B27 iron monoboride, +2.4% biaxial strain in the (001) plane by MS2 => electronic DOS in a window of about ±0.2 eV centered on the Fermi energy 0.597 states/eV per atom, electron spin polarization in an energy window around E_F -52.10 %, largest on-site spin moment 1.282 μ_B; vs experiment: unstrained FeB (Pnma): ordered moment = 1.1 μB (for Fe, 4 K, magnetisation)
Al2AsSb in P3m1 by PBE (remark: doubtful) => V/N 26.8 Å^3/atom
4H-strontium manganite in P63/mmc, +1.6% uniaxial strain along [1-100] by PBEsol (remark: not the ground state) => largest on-site spin moment 2.641 μ_B, strain energy per atom 1.784 meV atom⁻¹, σ (uniaxial, tension positive) 3.172 GPa; vs experiment: unstrained SrMnO3 (cubic, Pm-3m): ordered moment = 2.6 μB (for Mn, 77 K)
RuGe in Pm-3m, +2.4% uniaxial strain along [001] by PBEsol => calculated density 10.56 g/cm^3, average nearest-neighbor distance ⟨d_NN⟩ 2.609 Å, minimum distance from Ge to its nearest neighbors 2.609 Å, longest Ge bond length in the first coordination shell 2.609 Å, mean lateral strain ε_lat -0.548 %
NbMo3 in P4/mmm by r2SCAN => electronic DOS in a window of about ±0.2 eV centered on the Fermi energy 0.451 states/eV per atom, mean Fermi velocity ⟨v_F⟩ 7.755 10⁵ m/s
Ge2Fe2O5 in P-3m1 by rev-vdW-DF2 => formation energy per atom -1.01 eV atom⁻¹
orthorhombic silicon diselenide in Ibam, +3% biaxial strain in the (100) plane, other dimensions held by r2SCAN+D3(BJ) => min. optical phonon freq. at Γ (imag. as negative) 46.91 1/cm
Li2TaOsO6 in R3 by LDA => total density of states (TDOS) at E_F 0.572 states/eV per atom, electron spin polarization in an energy window around E_F 32.18 %, largest on-site spin moment 0.587 μ_B